InEuF6 in Fm-3m, no. 225
functional: r2SCAN meta-GGA
calculated energy gap: 0.8 eV

Ba3BiTe in P21/m
functional: HSE06 hybrid DFT
calculated energy gap: 0.0 eV

AcCoCsF6 in Imma, no. 74
functional: r2SCAN+U
calculated energy gap: 4.0 eV

RhCeSi in Pnma, no. 62
functional: HSE06 hybrid DFT
calculated energy gap: 0.3 eV

MgNiMnO9P2 in Pnma, no. 62
functional: HSE06 hybrid DFT
calculated energy gap: 2.2 eV

La2SiTe in P4/mmm, no. 123
functional: HSE06 hybrid DFT
calculated energy gap: 0.0 eV

Ca5Ge2N6 in C2/m
functional: HSE06 hybrid DFT
calculated energy gap: 3.4 eV

Cu2Ca3Ge2 in Pbcm, no. 57
functional: HSE06 hybrid DFT
calculated energy gap: 0.0 eV

In2HgCu2S5 in Cm, no. 8
functional: HSE06 hybrid DFT
calculated energy gap: 0.8 eV

C2H18N18 in P-1
functional: HSE06 hybrid DFT
calculated energy gap: 3.4 eV

GaCoLa2Sb in P4/mmm, no. 123
functional: r2SCAN+rVV10
calculated energy gap: 0.0 eV

SnTa3P6O24 in R3, no. 146
functional: HSE06 hybrid DFT
calculated energy gap: 0.8 eV

Nb3PuK2O12 in R-3m, no. 166
functional: HSE06 hybrid DFT
calculated energy gap: 2.5 eV

VF3·3H2O in R3m
functional: HSE06 hybrid DFT
calculated energy gap: 3.9 eV

PmB3H12 in Fm-3c, no. 226
functional: HSE06 hybrid DFT
remark: 4f levels left out
calculated energy gap: 5.8 eV

CsTe2O6 in Fd-3m, no. 227
functional: HSE06 hybrid DFT
calculated energy gap: 0.0 eV
expt.: CsTe2O6 (R-3m): band gap = 1.36 eV (powder, diffuse reflectance)

Ir2FeSr2 in Immm, no. 71
functional: r2SCAN meta-GGA
calculated energy gap: 0.0 eV

CH3O7PrS in P43, no. 78
functional: HSE06 hybrid DFT
remark: 4f levels left out
calculated energy gap: 6.4 eV

double perovskite ErBa2SbO6
functional: HSE06 hybrid DFT
remark: 4f levels left out
calculated energy gap: 5.6 eV

EuB8O15H4 in P21, no. 4
functional: r2SCAN meta-GGA
calculated energy gap: 0.9 eV

Sn2AlPt7 in I4/mmm, no. 139
functional: r2SCAN meta-GGA
calculated energy gap: 0.0 eV

K3ReO2C4N4 in P-1, no. 2
functional: HSE06 hybrid DFT
calculated energy gap: 3.9 eV

Er2Tl3SbS6 in C2/m, no. 12
functional: HSE06 hybrid DFT
remark: 4f levels left out
calculated energy gap: 1.4 eV

Ba3PN in Pmc21, no. 26
functional: r2SCAN+rVV10
calculated energy gap: 1.1 eV